Computed values

* Bi1 Mg2 Rb1 Te1 (No. 62): HSE06+D3 enthalpy of formation -0.79 eV/atom
* Cr1 Gd1 Sc22 Se24 Te12 (No. 25): r2SCANh r²SCANh bandgap E_g 1.38 eV
* ordered Na0.75Li0.25BaTeF (No. 111), substitutional K impurity at the Ba site (K_Ba): the study of a defect (r2SCAN+rVV10, against HSE06's band edges, with one trapped carrier's self-interaction removed) ΔH_f of the defect at E_F = E_VBM + E_g/2 in its most favorable growth limit -0.18 eV
* Cu4 Hf3 O8 (No. 166): r2SCAN meta-GGA modulus of rigidity (G) 42 GPa, Young's modulus 115 GPa
* Ca1 In2 O4 (No. 227): evGW0 computed electronic band gap 4.25 eV; vs measured: Ca1 In2 O4 (orthorhombic, Pnma): band gap 3.88 eV (powder, diffuse reflectance)
* Li1 Sc1 Se2 (No. 166): HSE06 hybrid DFT computed electronic band gap 2.01 eV
* Fe2TiSi (Fm-3m), (110) surface, no spin: r2SCAN meta-GGA surface energy per unit area 3.03 J m-2
* ordered Ca2Ge0.5Si0.5 (No. 11): r2SCAN meta-GGA computed electronic band gap 0.57 eV
* Ag1 Al1 Cd1 Te3 (No. 8): r2SCAN+rVV10 net magnetization 0.00 μB per atom
* Ba6 O25 Sr4 V6 (No. 1): r2SCAN meta-GGA volume 17.1 Å³/atom
* Ca2 K1 O12 Re1 W2 (No. 15): r2SCAN meta-GGA mass per unit volume 5.71 g/cm3, energy relative to competing phases 18 meV per atom, E_coh 6.06 eV/atom
* AgVO3 (Cmcm): r2SCAN meta-GGA enthalpy of formation -1.80 eV/atom